Simulation summary

Ni2SnO4 in Fd-3m, #227 by r2SCAN+U → formation energy -1.5 eV/atom
Hf5Ga3 in I4/mcm, #140 by DFT-r2SCAN → formation energy -0.4 eV/atom; vs measured: Hf5Ga3 (P63/mcm): formation enthalpy = -363.2 kJ/mol (298 K, direct synthesis calorimetry)
Ca2Pt2Ge in C2/c by DFT-r2SCAN → formation energy -1.0 eV/atom
Y12Co5Bi in Immm, #71 by DFT-r2SCAN → formation energy -0.2 eV/atom
ZnNi9O10 in P-1 by r2SCAN+U → formation energy -1.3 eV/atom
barium hexaselenohypodiphosphate in P21/c, #14 by DFT-r2SCAN → formation energy -1.2 eV/atom
Hf2ZnB2 in Cmmm by DFT-r2SCAN → formation energy -0.7 eV/atom
BaFe2H6 in P-31m, #162, no spin by DFT-r2SCAN → formation energy -0.1 eV/atom